Computed values

Ca4Fe3B2C3 (C2/m) / PBE / highest spin magnetic moment among all atomic sites: 2.180 μ_B
FeB3C (P21/c) / PBE / highest spin magnetic moment among all atomic sites: 0.000 μ_B
VMnFe4 (P-6m2), +3% biaxial strain in the (0001) plane, other dimensions held / rev-vdW-DF2 (remark: doubtful) / highest spin magnetic moment among all atomic sites: 3.079 μ_B
Rb2MnHgF6 (I4/mmm) / r2SCAN / highest spin magnetic moment among all atomic sites: 4.530 μ_B
Sr3Mg3FeBi4 (P63mc) / PBE / highest spin magnetic moment among all atomic sites: 2.640 μ_B
MgNi2O4 (Fd-3m) / PBEsol / highest spin magnetic moment among all atomic sites: 0.747 μ_B
Pb2Mn3O8 (R-3m) / r2SCAN / highest spin magnetic moment among all atomic sites: 2.960 μ_B
Rb2MnTe2 (Ibam), at 8 GPa / PBE / highest spin magnetic moment among all atomic sites: 4.704 μ_B
FeZnO2 (C2/m) / PBE (remark: not the ground state) / highest spin magnetic moment among all atomic sites: 3.316 μ_B
CrVO4-type PVO4, -3.6% uniaxial strain along [100] / PBE (remark: not the ground state) / highest spin magnetic moment among all atomic sites: 1.503 μ_B / total energy per atom referenced to zero strain: 10.02 meV per atom / uniaxial normal stress (compression negative): -7.989 GPa; vs measured: PVO4 (Cmcm): ordered moment 0.8 μB (for V, at 2 K, by neutron diffraction, on a powder)
VP2O7 (P21/c) / RPBE / highest spin magnetic moment among all atomic sites: 1.014 μ_B
Tl2CrO3 (Cmcm) / PBE+U / highest spin magnetic moment among all atomic sites: 2.130 μ_B
Y4NiSn8 (Pmm2) / PBE / highest spin magnetic moment among all atomic sites: 0.000 μ_B
ScBiFe2O6 (R3) / r2SCAN+rVV10 (remark: not the ground state) / highest spin magnetic moment among all atomic sites: 3.881 μ_B
CsK2Cr2F9 (P-62c) / r2SCAN / highest spin magnetic moment among all atomic sites: 2.840 μ_B
Rb3CdNi2F9 (P4/mmm) / PBE+U / highest spin magnetic moment among all atomic sites: 1.850 μ_B
lacunar spinel V4GaS8 (F-43m) / r2SCAN / highest spin magnetic moment among all atomic sites: 1.265 μ_B; vs measured: V4GaS8 (rhombohedral lacunar spinel, R3m): ordered moment 0.22 μB (for V, 1.5 K, powder neutron diffraction)
VSe2, sheet, on the lattice of TaSe2 / PBE / highest spin magnetic moment among all atomic sites: 1.134 μ_B
La2MnTiO6 (P4/mmm) / PBEsol (remark: doubtful) / highest spin magnetic moment among all atomic sites: 2.720 μ_B
GdYN2 (P-6m2), at 5 GPa / revPBE / highest spin magnetic moment among all atomic sites: 6.889 μ_B
MgMn3Zn4O8 (Cm) / PBE+U / highest spin magnetic moment among all atomic sites: 4.550 μ_B
CsRbCoF4 (Pnma) / PBE+U / highest spin magnetic moment among all atomic sites: 2.730 μ_B
Ce2RuFeSi2 (P-4m2) / LDA / highest spin magnetic moment among all atomic sites: 0.086 μ_B
CeCrAsS (P4/nmm) / HSE03 / highest spin magnetic moment among all atomic sites: 3.440 μ_B
ScFe10Si2 (Immm) / PBE / highest spin magnetic moment among all atomic sites: 2.370 μ_B
Bi2FeAlO6 (C2/m) / WC (remark: doubtful) / highest spin magnetic moment among all atomic sites: 2.089 μ_B
GdYPt2Pb2 (R3m) / LAK / highest spin magnetic moment among all atomic sites: 6.925 μ_B
Ba2GaFeO4F2 (I4/mmm), on the lattice of Ba2ScGaO4F2 / PBEsol / highest spin magnetic moment among all atomic sites: 3.685 μ_B
CoGaAl2O6 (R3) / PBE+U / highest spin magnetic moment among all atomic sites: 0.000 μ_B
CoNiTi2O6 (R3), +2.4% uniaxial strain along [0001] / r2SCAN (remark: not the ground state) / highest spin magnetic moment among all atomic sites: 2.526 μ_B / total energy per atom referenced to zero strain: 3.889 meV per atom / uniaxial normal stress (compression negative): 5.196 GPa
GdNi9Sn2 (P4/mbm) / PBE+U / highest spin magnetic moment among all atomic sites: 6.900 μ_B
EuPdCd (Pnma) / PBE+U / highest spin magnetic moment among all atomic sites: 6.740 μ_B